Simulation summary

CdHgTe2 in R3m by r2SCAN meta-GGA => mean atomic volume 35 Å3/atom
ε-SnAg3 by MACE-MPA-0 (machine-learned potential) => mean atomic volume 19 Å3/atom [observed: volume 18.49 Å³/atom (diffraction)]
Mg2SnO4 (magnesium orthostannate) in Pbam, No. 55 by rigid-ion Morse (force field) => mean atomic volume 11 Å3/atom
Pb2Mg in P-6m2, No. 187 by EAM (force field) => mean atomic volume 28 Å3/atom
CuPt-ordered Ga2AsSb in R3m by MACE-MPA-0 (machine-learned potential) => mean atomic volume 27 Å3/atom
ZnMgPI in P3m1, No. 156 by DFT (PBEsol) => mean atomic volume 28 Å3/atom
antifluorite Li2S in Fm-3m by MS2 => mean atomic volume 15 Å3/atom [observed: volume 15.62 Å³/atom (diffraction)]
gamma′-Fe4N in Pm-3m by r2SCAN+rVV10 => mean atomic volume 11 Å3/atom [observed: Fe4N (P-43m): volume 10.89 Å³/atom (diffraction)]
SiGeO4 in P21, No. 4 by DFT (PBEsol) => mean atomic volume 16 Å3/atom
hcp scandium in P63/mmc, No. 194 by r2SCAN meta-GGA => mean atomic volume 25 Å3/atom [observed: volume 24.97 Å³/atom (diffraction)]
FeB-type TiSi in Pnma by SevenNet-0 (machine-learned potential) => mean atomic volume 15 Å3/atom
Sn3CaSe4 in Pm-3m, No. 221 by MACE-MPA-0+D3(BJ) (machine-learned potential) => mean atomic volume 26 Å3/atom
CaB6 in Pm-3m by r2SCAN meta-GGA => mean atomic volume 10 Å3/atom [observed: volume 10.17 Å³/atom (diffraction)]
L12 CuPt3 in Pm-3m by revPBE => mean atomic volume 15 Å3/atom
NbZrB4 in Pmmm, No. 47 by r2SCAN meta-GGA => mean atomic volume 10 Å3/atom
B-Ta2O5 in C2/c by DFT (PBEsol) => mean atomic volume 12 Å3/atom [observed: Ta2O5 (Pmmm): volume 12.73 Å³/atom (diffraction)]
rock-salt caesium fluoride by r2SCAN meta-GGA => mean atomic volume 27 Å3/atom [observed: volume 27.11 Å³/atom (diffraction)]
CdGa2S4 (cadmium gallium sulfide) in Ama2, No. 40 by r2SCAN meta-GGA => mean atomic volume 23 Å3/atom [observed: CdGa2S4 (I-4): volume 22.37 Å³/atom (diffraction)]
Si4GeC3 in P-43m by DFT-LDA => mean atomic volume 12 Å3/atom
GaIn3Se4 in P21/m, No. 11 by PBE+D3(BJ) => mean atomic volume 28 Å3/atom
PTaO4 in Cmmm, No. 65 by DFT (PBEsol) => mean atomic volume 9 Å3/atom
Zn2CdO3 in Cmc21, No. 36 by DFT (PBE) => mean atomic volume 14 Å3/atom
V2AsP in Amm2 by optB88-vdW => mean atomic volume 15 Å3/atom
Ga2S3 (digallium trisulfide) in R-3c, No. 167 by DFT (PBE) => mean atomic volume 19 Å3/atom [observed: Ga2S3 (Cc): volume 21.34 Å³/atom (294 K, diffraction)]
CoNiGeSi in Pmm2 by SevenNet-0 (machine-learned potential) (remark: doubtful: it relaxed to a cell whose proportions differ from the given one's by over 8%) => mean atomic volume 12 Å3/atom
Ni2PtFe in Pmmm, No. 47 by EAM (force field) => mean atomic volume 12 Å3/atom
VMnC2 in P-6m2, No. 187 by DFT (PBEsol) => mean atomic volume 8 Å3/atom
Ge4TeSe3 in R3m, No. 160 by MACE-MPA-0 (machine-learned potential) => mean atomic volume 25 Å3/atom
Si6GeC2Sn3 in Cm, No. 8 by DFT (PBEsol) => mean atomic volume 18 Å3/atom
epsilon-indium(II) selenide by PBE+D3(BJ) => mean atomic volume 29 Å3/atom
disodium sulfate-V by DFT (PBE) => mean atomic volume 13 Å3/atom [observed: volume 12.67 Å³/atom (diffraction)]
GeSiCSn in P3m1 by MACE-MPA-0 (machine-learned potential) => mean atomic volume 19 Å3/atom